Simulation summary

With PET-OMat-S+D3(BJ) (machine-learned potential), we obtain for iodyl fluoride (Cc, monoclinic) (biaxial ε$_{∥}$ = +2%, (010) plane) a lowest optical phonon frequency at Γ (imaginary shown as negative) of 77.12 cm^-1. With SevenNet-0 (machine-learned potential), we obtain for HfSc$_{3}$Ni$_{2}$ (Fmm2, orthorhombic) (remark: without LO-TO splitting) an ω$_{max}$(Γ) of 179 cm^-1. With DFT (PBEsol), we obtain for TaNb3Ni4Ga4 (P-43m) an aggregate shear-wave velocity V$_{S}$ of 3.203 km/s and an elastic-constant Debye temperature T$_{D}$ of 428.3 K. Calculations on C$_{7}$Ge$_{4}$Si (P3m1, trigonal) with r²SCAN+SOC yield an E$_{form}$ of 0.8 eV atom⁻¹. Calculations on Pb2CdSnS4 (Pmm2) with DFT (PBEsol) yield a lowest optical phonon frequency at Γ (imaginary shown as negative) of -31.54 cm^-1. With HSE06 hybrid DFT, we obtain for ordered AlSb$_{0.25}$As$_{0.75}$ (P-43m, cubic) (remark: doubtful: it includes the strain energy of another functional's geometry) an energy of mixing ΔE$_{mix}$ (reference states: AlAs and AlSb, both in space group F-43m) of 29.84 meV atom⁻¹. Calculations on CsLaSSe (R3m, rhombohedral) with EV93 yield a harmonic mean of the directional hole effective masses of 0.942 m₀. With HSE06 hybrid DFT, we obtain for hexagonal gadolinia (+1.12% shear, axes [1-100] and [0001]) a lowest optical phonon frequency at Γ (imaginary shown as negative) of 103.6 cm^-1. Calculations on rutile germania (+3% shear, axes [001] and [110]) with r²SCAN+D3(BJ) yield a lowest optical phonon frequency at Γ (imaginary shown as negative) of 163.2 cm^-1, an ε$_{∞}$ (isotropic average) of 3.987 and a static refractive index n(0) averaged over directions of 1.997. When unstrained GeO2 (P42/mnm) is measured, the electronic permittivity is 4.4 (along c). When unstrained GeO2 (tetragonal, rutile, P42/mnm) is measured, the refractive index is 2.05. Calculations on ordered In$_{0.25}$Ga$_{0.75}$N (Amm2, orthorhombic) (biaxial ε$_{∥}$ = +2%, (001) plane) with HSE06 hybrid DFT yield a calculated bandgap of 1.9 eV. In experiments on In0.25Ga0.75N (alloy, wurtzite, P63mc), the band gap is 2.71 eV (film, spectroscopic ellipsometry). Calculations on Mg2SO (Cmmm) with PBE0 yield a calculated minimum vertical band gap of 3.998 eV. Calculations on ordered Hf$_{0.5}$Ti$_{0.5}$SeTe (P3m1, trigonal) (biaxial ε$_{∥}$ = +1%, (0001) plane) with DFT-LDA yield a calculated bandgap of 0.0 eV.